Formula & Symmetry & Case & Method & Remark & Result & experimental value \\
\hline
silicon(IV) oxide (SiO2) & Ama2 & at 8 GPa & r²SCAN & - & CBM effective mass 0.50 m0 & SiO2 (amorphous): electron mass 0.5 m_e (film, tunnelling effective mass, thermally grown thin oxide, Fowler-Nordheim tunnelling) \\
ZrAu2Al & Fm-3m & - & PET-OMAD-S (machine-learned potential) & - & formation energy per atom -0.58 eV per atom & - \\
dry ice (carbon dioxide) & - & - & SCAN+rVV10 & doubtful & hole effective mass (harmonic mean over directions) 3.919 m0 & - \\
Pu3Si2 & P4/mbm & - & N12 & - & formation energy per atom -0.69 eV per atom & - \\
Cd5Se4Te & R3m & +1% biaxial strain in the (11-20) plane, other dimensions held & HSE06 & - & calculated energy gap 0.82 eV & CdSe0.8Te0.2 (alloy, P63mc): band gap 1.56 eV (film, optical absorption) \\
L12 FePd3 & Pm-3m & at 5 GPa & LDA & doubtful & average band velocity magnitude at EF 2.475 10⁵ m/s & - \\
AlCrRh4Ga2 & P4/mmm & at 12 GPa & PBEsol & - & magnetic moment per atom 0.00 Bohr magnetons per atom & - \\
Cu9In2Ge & P4/mmm & - & LDA & - & density of states within about 0.4 eV of the Fermi energy 0.295 states/eV per atom & - \\
Cu6GaSb & Pmm2 & at 10 GPa & LDA & - & density of states within about 0.2 eV of the Fermi energy 0.256 states/eV per atom & - \\
weberite-type La3NbO7 & Pnma & - & r²SCAN & doubtful & CBM effective mass 1.59 m0 & - \\
LuGa3 & I4/mmm & - & r²SCAN & - & calculated energy gap 0.00 eV & LuGa3 (Pm-3m): band gap 0 eV (a metal, no gap) \\
HgMgSe2 & Cmc21 & - & PBEsol & - & calculated Eg (direct) 0.808 eV & - \\